AuInSn2 (P4/mmm) | PBEsol | lattice constant a 3.398 Å | lattice constant c 8.135 Å | density 9.708 g/cm³ | mean distance to the nearest neighbour 3.065 Å | shortest distance between two atoms 2.974 Å
Be2YTaSi2 (P-3m1) | PBEsol | lattice constant a 3.709 Å | lattice constant c 7.308 Å
PtPdS4 (P2/m) | rev-vdW-DF2 | lattice constant a 4.721 Å | lattice constant b 3.585 Å | lattice constant c 6.224 Å
In2GaP3 (I-4m2) | PBE | lattice constant a 4.100 Å | lattice constant c 17.49 Å | density 4.432 g/cm³ | mean distance to the nearest neighbour 2.493 Å | shortest distance between two atoms 2.430 Å
Li4Zn4AsP3 (P-43m), silver substitutional on zinc, 1 in 8 | LDA | lattice constant a 5.673 Å | mean distance from the doped site to its 10 nearest neighbours 2.682 Å | change in volume per atom 0.934 %
Ti4Al2CN (P-3m1), gallium substitutional on aluminum, 1 in 8 | PBE | lattice constant a 3.036 Å | lattice constant c 13.61 Å | mean distance from the doped site to its 12 nearest neighbours 2.942 Å | change in volume per atom -0.160 %
ScInAlN3 (P3m1), oxygen substitutional on nitrogen (next to 3 Al and 3 Sc), 1 in 12 | LDA | lattice constant a 3.083 Å | lattice constant c 7.589 Å | mean distance from the doped site to its 6 nearest neighbours 2.200 Å | change in volume per atom -0.018 %
AlB2P2As (Imm2), silicon substitutional on aluminum, 1 in 5 | PBEsol | lattice constant a 3.408 Å | lattice constant b 3.436 Å | lattice constant c 15.13 Å | mean distance from the doped site to its 4 nearest neighbours 2.296 Å | change in volume per atom -0.961 %
LaGaSb2 (C2221) | PBEsol | lattice constant a 4.329 Å | lattice constant b 22.70 Å | lattice constant c 4.364 Å | density 7.001 g/cm³ | mean distance to the nearest neighbour 2.909 Å | shortest distance between two atoms 2.552 Å
S (Cmmm) | PBE | lattice constant a 3.623 Å | lattice constant b 3.686 Å | lattice constant c 2.568 Å | density 3.104 g/cm³ | mean distance to the nearest neighbour 2.568 Å | shortest distance between two atoms 2.568 Å; vs experiment: S (phase not stated): density 2 g/cm³ (293 K, lower of two allotrope values)
NaAgSn (P63/mmc), aluminum substitutional on tin, 1 in 12 | PBE | lattice constant a 4.978 Å | lattice constant c 6.364 Å | mean distance from the doped site to its 11 nearest neighbours 3.086 Å | change in volume per atom -1.276 %
CeCu2Ge2 (I4/mmm) | PBE | lattice constant a 4.164 Å | lattice constant c 10.21 Å | density 7.734 g/cm³ | mean distance to the nearest neighbour 2.604 Å | shortest distance between two atoms 2.455 Å; vs experiment: a = 4.17, c = 10.21 Å (X-ray powder diffraction at room temperature)
Pt3Au (C2/c) | PBEsol | lattice constant a 9.698 Å | lattice constant b 5.589 Å | lattice constant c 4.838 Å | density 20.99 g/cm³ | mean distance to the nearest neighbour 2.766 Å | β of the conventional cell 109.3 °
IrAl (P3m1), Cd substituting for Al (site 2 of 4), under -3% of biaxial strain in the (0001) plane, 1 in 16 | PBE | lattice constant a 2.777 Å | lattice constant c 16.99 Å | mean distance from the doped site to its 12 nearest neighbours 2.748 Å | change in volume per atom 1.114 %
Fe2CoPd (P4/mmm) | PBE | lattice constant a 2.750 Å | lattice constant c 6.755 Å | density 9.006 g/cm³ | mean distance to the nearest neighbour 2.522 Å | shortest distance between two atoms 2.465 Å
Mg2CdZnO4 (C2/m), nitrogen substitutional on oxygen (next to 1 Cd, 3 Mg and 2 Zn), 6.25% N | PBEsol | lattice constant a 10.28 Å | lattice constant b 3.080 Å | lattice constant c 5.357 Å | mean distance from the doped site to its 6 nearest neighbours 2.179 Å | change in volume per atom 0.417 %